First-principles data

| Formula | Space group | experimental value | Functional | Remark | Mean atomic volume [Å^3/atom] |
|---|---|---|---|---|---|
| PtNiRuTi | Pmmm | - | MACE-MPA-0 (machine-learned potential) | - | 14 |
| Re2ZnO8 | P-3m1 | - | r2SCAN+D3(BJ) | doubtful: the pseudopotential, basis or grid may have caused an error | 16 |
| Pb6SeS5 | P-62m | - | HSE06 | - | 27 |
| HgZn2Se3 | P1 | - | rev-vdW-DF2 | - | 23 |
| AgAu3Pt5Pd2 | Cm | - | PET-OMat-S (machine-learned potential) | - | 16 |
| Pb4Se3 | C2/m | - | SevenNet-l3i5 (machine-learned potential) | - | 31 |
| RbSb | P212121 | volume = 42.17 Å³/atom (diffraction) | r2SCAN | - | 43 |
| Hg8Zn4Se6Te3S3 | Cm | - | r2SCAN | - | 28 |